Simulation summary

tetragonal AgLiTe (P4/nmm) was studied in PBE+SOC, where its E_f equals -0.4 eV atom⁻¹.
Within SevenNet-0 (machine-learned potential), Al6Se7 (P21/m) is found to have an E_f of -0.6 eV atom⁻¹.
Within PBE, cubic MnRuLa2O6 (Fm-3m) (remark: doubtful: it includes the strain energy of another functional's geometry) is found to have an E_f of -2.2 eV atom⁻¹.
trigonal ordered MoS0.5Se1.5 (P3m1) was studied in r2SCAN (remark: doubtful: it includes the strain energy of another functional's geometry), where its E_f equals -0.8 eV atom⁻¹.
Within PBE+U, orthorhombic Cr2Fe2NiO8 (Cmce) is found to have an E_f of -1.7 eV atom⁻¹.
Within MACE-MPA-0 (machine-learned potential), monoclinic MnPb2S3 (C2/m) is found to have an E_f of -0.5 eV atom⁻¹.
tetragonal PdZrCu2 (P4/mmm) was studied in PBEsol, where its E_f equals -0.1 eV atom⁻¹.
Within LDA, Hg5S2Se2Te (Imm2) is found to have an E_f of -0.2 eV atom⁻¹.
Within PBE, In7AlP8 (P-42m) is found to have an E_f of -0.3 eV atom⁻¹.
rhombohedral W2TiSi2C5 (R3m) was studied in vdW-DF2, where its E_f equals 0.0 eV atom⁻¹.
RuRh (P-6m2) was studied in PBE, where its E_f equals 0.0 eV atom⁻¹.
Within PBE+D3(BJ), Ta2Nb2S5Te3 (Cm) is found to have an E_f of -0.9 eV atom⁻¹.
Within PBEsol, rhombohedral NiMo (R-3m) is found to have an E_f of 0.2 eV atom⁻¹.
Within SevenNet-0 (machine-learned potential), orthorhombic Mo2ZrHfN4 (Pmm2) is found to have an E_f of -1.0 eV atom⁻¹.
hexagonal Rh3PrC2 (P6/mmm) was studied in PBE, where its E_f equals -0.1 eV atom⁻¹.
Within LAK, tetragonal Zr2SnCaO6 (P4/mmm) (remark: doubtful: it includes the strain energy of another functional's geometry) is found to have an E_f of -3.0 eV atom⁻¹.
trigonal ScGe2SbTe5 (P3m1) was studied in SCAN (remark: doubtful: it includes the strain energy of another functional's geometry), where its E_f equals -0.4 eV atom⁻¹.
hexagonal WSTe (P-6m2) was studied in r2SCAN (remark: doubtful: it includes the strain energy of another functional's geometry), where its E_f equals -0.4 eV atom⁻¹.
Within MACE-MPA-0 (machine-learned potential), trigonal Mn2CdTe3 (P3m1) is found to have an E_f of -0.2 eV atom⁻¹.
Within revTPSS, tetragonal MgSn2S3 (P4/nmm) (remark: doubtful: it includes the strain energy of another functional's geometry) is found to have an E_f of -0.6 eV atom⁻¹.
trigonal Ge2Sb2Te5 was studied in rev-vdW-DF2, where its E_f equals -0.1 eV atom⁻¹. As measured, it has a formation enthalpy of -96.16 kJ/mol (layered tetradymite-like, 298 K, silver-saturated, extrapolated from 455-505 K, EMF of galvanic cells).
monoclinic W2Ta3C5 (C2/m) was studied in PBEsol, where its E_f equals -0.3 eV atom⁻¹.
Within SevenNet-0+D3(BJ) (machine-learned potential), orthorhombic SbNbO4 (Pmn21) (remark: doubtful: it relaxed to a cell whose proportions differ from the given one's by over 8%) is found to have an E_f of -2.0 eV atom⁻¹.
Within PBEsol, cubic AlAuCu2 (Fm-3m) is found to have an E_f of -0.2 eV atom⁻¹.
orthorhombic SnZnY (Imma) was studied in PBE, where its E_f equals -0.4 eV atom⁻¹.
Li4WO4 (I4/m) was studied in PBE, where its E_f equals -2.0 eV atom⁻¹.
orthorhombic Co2IrGd2Ge5 (Ima2) was studied in PBE+U, where its E_f equals -0.6 eV atom⁻¹.
tetragonal InLiSe2 (P-4m2) was studied in MACE-MPA-0+D3(BJ) (machine-learned potential), where its E_f equals -0.9 eV atom⁻¹.
Within PBEsol+D3(BJ), α-cristobalite SiO2 is found to have an E_f of -2.9 eV atom⁻¹. Experimentally, it has a formation enthalpy of -909.5 kJ/mol (α-cristobalite, 298 K).
Li2Mn3O6 (P-1) was studied in PBE+U, where its E_f equals -2.1 eV atom⁻¹.
Within PBEsol, ilmenite NbLiO3 (remark: doubtful: it includes the strain energy of another functional's geometry) is found to have an E_f of -2.6 eV atom⁻¹. Experiment gives NbLiO3 (rhombohedral, R3c) a formation enthalpy of -1342 kJ/mol, or -2.782 eV/atom (powder, 298 K, oxide melt solution calorimetry with thermochemical cycle).
Within MACE-MPA-0 (machine-learned potential), trigonal Au3NaO2 (P-3m1) is found to have an E_f of -0.3 eV atom⁻¹.